{"formula": "cubic VCu", "sg": "No. 221", "xc": "LDA", "near-Fermi-level density of states (DOS, window half-width ≈ 0.2 eV) [states/eV per atom]": 1.016, "⟨v_F⟩ [10⁵ m/s]": 2.318}
{"formula": "cubic BaSrAuAg", "sg": "No. 216", "xc": "HSE06", "K_0 [GPa]": 29}
{"formula": "hexagonal ZnS", "sg": "No. 186", "case": "+0.5% axial strain in the [1-100] direction", "xc": "Stillinger-Weber (force field)", "average volume per atom [Å³ per atom]": 19.8, "experiment": "unstrained ZnS (16-layer polytype, P63mc): volume = 19.78 Å³/atom (diffraction)"}
{"formula": "orthorhombic Y2OS2", "sg": "No. 36", "xc": "HSE06+D3(BJ)", "computed electronic band gap [eV]": 3.16}
{"formula": "trigonal ZrTa5C6", "sg": "No. 164", "xc": "PET-OMat-S (machine-learned potential)", "elastic constant C44 [GPa]": 214.4, "ν_H": 0.241, "v_L (polycrystal) [km/s]": 6.451, "isotropic aggregate V_S [km/s]": 3.768, "Debye temperature Θ_D from the average sound velocity [K]": 551.4}
{"formula": "rock-salt TaC", "xc": "HSE06", "average volume per atom [Å³ per atom]": 11.0, "experiment": "volume = 11.04 Å³/atom (diffraction)"}
{"formula": "tetragonal Sc3CoAu2", "sg": "No. 123", "xc": "PBEsol", "isotropic aggregate V_S [km/s]": 2.130, "Debye temperature Θ_D from the average sound velocity [K]": 274.4}
{"formula": "orthorhombic VRh", "sg": "No. 65", "case": "-0.8% axial strain in the [001] direction", "xc": "r²SCAN", "remark": "without LO-TO splitting", "highest-frequency Γ mode without LO–TO splitting [cm⁻¹]": 323}
{"formula": "monoclinic PtBr3I", "sg": "No. 12", "xc": "HISS+SOC", "computed electronic band gap [eV]": 1.00}
{"formula": "monoclinic Sr2ZnO2Br2", "sg": "No. 12", "case": "+0.5% biaxial strain parallel to (100)", "xc": "r²SCAN", "unit-cell edge length a [Å]": 11.47, "b lattice parameter [Å]": 4.036, "unit-cell edge length c [Å]": 7.903, "crystallographic density D_x [g/cm³]": 4.639, "average nearest-neighbour interatomic distance [Å]": 2.369, "distance from oxygen to the closest atom in its first coordination shell [Å]": 1.790}
{"formula": "orthorhombic BaSrSnO4", "sg": "No. 63", "xc": "PBEsol", "enthalpy of formation [eV atom⁻¹]": -2.45}
{"formula": "orthorhombic Hf3Rh6Zn2Ga", "sg": "No. 71", "xc": "HSE06", "enthalpy of formation [eV atom⁻¹]": -1.08}
{"formula": "orthorhombic WMoO4", "sg": "No. 65", "xc": "r²SCAN", "average volume per atom [Å³ per atom]": 11.0}
{"formula": "tetragonal LaAu2Sn2", "sg": "No. 139", "xc": "r²SCAN", "remark": "without LO-TO splitting", "highest-frequency Γ mode without LO–TO splitting [cm⁻¹]": 194}
{"formula": "chalcopyrite ZnSnAs2", "sg": "I-42d", "case": "at 2 GPa", "xc": "PBEsol", "remark": "doubtful: the gap is so narrow that the bands may be crossed or inverted", "computed electronic band gap [eV]": 0.02, "experiment": "ZnSnAs2 (I-42d) at ambient pressure: band gap = 0.7 eV (polycrystal, thermal gap from Arrhenius slope of high-temperature conductivity)"}
{"formula": "orthorhombic Mg2Hg2S3Te", "sg": "No. 65", "xc": "r²SCAN", "near-Fermi-level density of states (DOS, window half-width ≈ 0.2 eV) [states/eV per atom]": 0.181, "VRH shear modulus G [GPa]": 29.58, "E_Hill [GPa]": 77.69, "ν_H": 0.313, "v_L (polycrystal) [km/s]": 4.112, "isotropic aggregate V_S [km/s]": 2.144}